Ta2C (R-3m) | r²SCAN | cell volume per atom 14 Å3/atom; vs expt.: Ta2C (P-3m1): volume = 13.77 Å³/atom (293 K, diffraction)
ordered MgSe₀.₅Te₀.₅ (R-3m) | LAK | cell volume per atom 24 Å3/atom